{"compound": "LiOH", "space_group": "P4/nmm", "system": "isolated sheet, 2 layers", "method": "DFT-LDA", "IP [eV]": 5.06}
{"compound": "wurtzite LiCl", "system": "(11-20)-oriented surface, 11.8 Å film", "method": "PET-MAD-S 1.6 (machine-learned potential)", "surface energy [J/m²]": 0.24}
{"compound": "VSn2S2Se4", "space_group": "C2/m", "system": "sheet, 1 layer", "method": "PBE+D3(BJ)", "cleavage energy [J/m²]": 0.41}
{"compound": "tetragonal LiH2N", "system": "neutral missing H atom (site 1 of 2), 64-atom cell", "method": "DFT (PBEsol)", "average outward movement of the atoms coordinating the defect site [Å]": 0.030, "largest atomic shift in the host crystal [Å]": 0.477}
{"compound": "Ti2Ag", "space_group": "I4/mmm", "system": "(110)-oriented surface, 10.4 Å film", "method": "DFT (PBEsol)", "DOS within ~0.2 eV of E_F [states/eV per atom]": 1.514}
{"compound": "ScAuGe", "space_group": "F-43m", "lab value": "ScAuGe (P63mc): volume 18.34 Å³/atom (diffraction)", "method": "SCAN", "volume per atom [Å3/atom]": 19.8}
{"compound": "GeSi2N4", "space_group": "P21/m", "system": "(010)-oriented surface, 5.9 Å film", "method": "DFT (PBE)", "IP [eV]": 6.17}
{"compound": "HfZrCN", "space_group": "Pmn21", "method": "DFT (PBE)", "remark": "without LO-TO splitting", "ω_max(Γ) [cm-1]": 681}
{"compound": "Ru3Rh", "space_group": "P-6m2", "system": "under -0.5% of biaxial strain in the (0001) plane", "method": "RPBE", "DOS within ~0.4 eV of E_F [states/eV per atom]": 0.949}
{"compound": "Mg2CdZnTe2O2", "space_group": "Pm", "method": "r2SCAN meta-GGA", "formation enthalpy [eV per atom]": -1.33}
{"compound": "tetragonal TlInSe2", "space_group": "I4/mcm", "system": "(101)-oriented surface, 7.8 Å film", "method": "MACE-MPA-0 (machine-learned potential)", "surface energy [J/m²]": 0.32}
{"compound": "Mg4Sn2SiGeN8", "space_group": "P1", "method": "LAK", "remark": "doubtful", "hole effective mass (harmonic mean over directions) [m_e]": 0.679}
{"compound": "GaSbTe3", "space_group": "R3m", "method": "PBE+D3(BJ)", "DOS within ~0.4 eV of E_F [states/eV per atom]": 0.370}
{"compound": "CdAs2", "space_group": "I4122", "system": "neutral As interstitial, 24-atom cell", "method": "rev-vdW-DF2", "computed occupied-unoccupied gap [eV]": 0.000}
{"compound": "Pb2SnSe3", "space_group": "P-3m1", "method": "r2SCAN meta-GGA", "volume per atom [Å3/atom]": 28.8}
{"compound": "ordered MoSi0.5Ge0.5", "space_group": "P21", "system": "(100)-oriented surface, 4.9 Å film", "method": "DFT (PBE)", "DOS within ~0.2 eV of E_F [states/eV per atom]": 0.695}